Benchmark for Rb3ScCl6 (Fm-3m)

Volume: calculated: BLYP 35.29 Å³/atom; AM05 34.69 Å³/atom; r²SCAN+rVV10 32.98 Å³/atom; PET-OMat-S (machine-learned potential) 35.14 Å³/atom; PBEsol 33.06 Å³/atom; SCAN 33.55 Å³/atom; r2SCAN 33.89 Å³/atom | lab: 30.52 Å³/atom (293 K, diffraction)
Lattice constant a: calculated: r2SCAN 11.07 Å | lab: 10.687 Å (293 K, diffraction)